{"formula": "Pd2Cu2Zn3Sn", "sg": "R-3m", "case": "compare: mixture", "xc": "DFT-PBEsol", "volume in PBEsol [Å³ per atom]": 14.19, "formation energy in PBEsol [eV per atom]": -0.280}
{"formula": "copper germanide (Cu3Ge)", "sg": "Cmmm", "case": "compare: elements", "xc": "DFT-PBEsol", "volume in PBEsol [Å³ per atom]": 12.92, "formation energy in PBEsol [eV per atom]": 0.064}
{"formula": "fluorite-type PtGa2", "case": "compare: mixture", "experiment": "volume = 17.21 Å³/atom (diffraction)", "xc": "DFT-PBEsol", "volume in PBEsol [Å³ per atom]": 17.29, "formation energy in PBEsol [eV per atom]": -0.579}
{"formula": "Hf2Si", "sg": "I4/mcm", "case": "compare: elements", "experiment": "formation enthalpy = -190 kJ/mol, or -0.65 eV/atom (298 K)", "xc": "DFT-PBEsol", "volume in PBEsol [Å³ per atom]": 18.16, "formation energy in PBEsol [eV per atom]": -0.796}
{"formula": "WB", "sg": "Pnma", "case": "compare: structure", "experiment": "WB (I41/amd): volume = 10.27 Å³/atom (diffraction); WB (α, tetragonal Bg α-MoB-type, I41/amd): formation enthalpy = -63 kJ/mol (298 K)", "xc": "DFT-PBEsol", "volume in PBEsol [Å³ per atom]": 10.29, "formation energy in PBEsol [eV per atom]": -0.396}
{"formula": "Co2AlGe2", "sg": "P-3m1", "case": "compare: mixture", "xc": "DFT-PBEsol", "volume in PBEsol [Å³ per atom]": 13.21, "formation energy in PBEsol [eV per atom]": -0.360}
{"formula": "CsCl-type CaPd", "sg": "Pm-3m", "case": "compare: elements", "xc": "DFT-PBEsol", "volume in PBEsol [Å³ per atom]": 20.85, "formation energy in PBEsol [eV per atom]": -0.616}
{"formula": "D022 NbNi3", "case": "compare: structure", "experiment": "volume = 12.14 Å³/atom (diffraction); NbNi3 (Pmmn): formation enthalpy = -130 kJ/mol (give or take 0.049, by calorimetry)", "xc": "DFT-PBEsol", "volume in PBEsol [Å³ per atom]": 11.91, "formation energy in PBEsol [eV per atom]": -0.322}
{"formula": "LuHg8Ga", "sg": "R-3m", "case": "compare: mixture", "xc": "DFT-PBEsol", "volume in PBEsol [Å³ per atom]": 22.27, "formation energy in PBEsol [eV per atom]": -0.109}
{"formula": "C15 CuBe2", "case": "compare: mixture", "xc": "DFT-PBEsol", "volume in PBEsol [Å³ per atom]": 8.73, "formation energy in PBEsol [eV per atom]": -0.152}
{"formula": "LaZn2In2", "sg": "I4/mmm", "case": "compare: elements", "xc": "DFT-PBEsol", "volume in PBEsol [Å³ per atom]": 21.86, "formation energy in PBEsol [eV per atom]": -0.435}
{"formula": "AlAsO4", "sg": "Cmmm", "case": "compare: structure", "experiment": "AlAsO4 (P3121): volume = 13.63 Å³/atom (293 K, diffraction), formation enthalpy = -1431.1 kJ/mol, or -2.4721 eV/atom (298.15 K)", "xc": "DFT-PBEsol", "volume in PBEsol [Å³ per atom]": 9.04, "formation energy in PBEsol [eV per atom]": -2.051}
{"formula": "Li4MoO5", "sg": "P-1", "case": "compare: structure", "experiment": "volume = 8.91 Å³/atom (diffraction)", "xc": "DFT-PBEsol", "volume in PBEsol [Å³ per atom]": 8.74, "formation energy in PBEsol [eV per atom]": -2.171}
{"formula": "ScZrPt2", "sg": "Fm-3m", "case": "compare: mixture", "xc": "DFT-PBEsol", "volume in PBEsol [Å³ per atom]": 17.80, "formation energy in PBEsol [eV per atom]": -1.059}
{"formula": "NaCaScF6", "sg": "P3", "case": "compare: mixture", "xc": "DFT-PBEsol", "volume in PBEsol [Å³ per atom]": 11.13, "formation energy in PBEsol [eV per atom]": -3.664}
{"formula": "SrIn3", "sg": "I4/mcm", "case": "compare: mixture", "xc": "DFT-PBEsol", "volume in PBEsol [Å³ per atom]": 27.10, "formation energy in PBEsol [eV per atom]": -0.344}
{"formula": "SrPd9As2P3", "sg": "P63/mmc", "case": "compare: mixture", "xc": "DFT-PBEsol", "volume in PBEsol [Å³ per atom]": 17.13, "formation energy in PBEsol [eV per atom]": -0.597}
{"formula": "SrCu3Si", "sg": "P4/nmm", "case": "compare: elements", "xc": "DFT-PBEsol", "volume in PBEsol [Å³ per atom]": 17.09, "formation energy in PBEsol [eV per atom]": -0.197}
{"formula": "K2CuAuI4", "sg": "Fmm2", "case": "compare: mixture", "xc": "DFT-PBEsol", "volume in PBEsol [Å³ per atom]": 37.23, "formation energy in PBEsol [eV per atom]": -0.723}
{"formula": "CaPd2As2", "sg": "I4/mmm", "case": "compare: mixture", "xc": "DFT-PBEsol", "volume in PBEsol [Å³ per atom]": 18.55, "formation energy in PBEsol [eV per atom]": -0.767}
{"formula": "FeNi2P2", "sg": "P-4m2", "case": "compare: mixture", "xc": "DFT-PBEsol", "volume in PBEsol [Å³ per atom]": 11.54, "formation energy in PBEsol [eV per atom]": -0.544}
{"formula": "BaRu2Sb2", "sg": "I4/mmm", "case": "compare: mixture", "xc": "DFT-PBEsol", "volume in PBEsol [Å³ per atom]": 23.39, "formation energy in PBEsol [eV per atom]": -0.420}
{"formula": "Y5PdTe4", "sg": "R-3m", "case": "compare: mixture", "xc": "DFT-PBEsol", "volume in PBEsol [Å³ per atom]": 27.37, "formation energy in PBEsol [eV per atom]": -1.256}
{"formula": "ScTiPt2", "sg": "Fm-3m", "case": "compare: mixture", "xc": "DFT-PBEsol", "volume in PBEsol [Å³ per atom]": 16.36, "formation energy in PBEsol [eV per atom]": -0.959}
{"formula": "SrZn4Al", "sg": "Cmmm", "case": "compare: mixture", "xc": "DFT-PBEsol", "volume in PBEsol [Å³ per atom]": 18.13, "formation energy in PBEsol [eV per atom]": -0.228}
{"formula": "BaCaPt", "sg": "Pnma", "case": "compare: mixture", "xc": "DFT-PBEsol", "volume in PBEsol [Å³ per atom]": 29.31, "formation energy in PBEsol [eV per atom]": -0.649}
{"formula": "Sn2AsS", "sg": "R-3m", "case": "compare: mixture", "xc": "DFT-PBEsol", "volume in PBEsol [Å³ per atom]": 23.28, "formation energy in PBEsol [eV per atom]": -0.221}
{"formula": "Cs2SnGeBr6", "sg": "P21/m", "case": "compare: mixture", "xc": "DFT-PBEsol", "volume in PBEsol [Å³ per atom]": 36.68, "formation energy in PBEsol [eV per atom]": -1.151}
{"formula": "Mg2PdIn2", "sg": "P4/mmm", "case": "compare: mixture", "xc": "DFT-PBEsol", "volume in PBEsol [Å³ per atom]": 20.18, "formation energy in PBEsol [eV per atom]": -0.345}
{"formula": "TbMgNiH4", "sg": "P213", "case": "compare: mixture", "xc": "DFT-PBEsol", "remark": "4f levels left out", "volume in PBEsol [Å³ per atom]": 10.22, "formation energy in PBEsol [eV per atom]": -0.425}
{"formula": "MgPtGe", "sg": "F-43m", "case": "compare: structure", "xc": "DFT-PBEsol", "volume in PBEsol [Å³ per atom]": 18.26, "formation energy in PBEsol [eV per atom]": -0.566}
{"formula": "ThC4", "sg": "C2/m", "case": "compare: mixture", "xc": "DFT-PBEsol", "volume in PBEsol [Å³ per atom]": 11.88, "formation energy in PBEsol [eV per atom]": -0.105}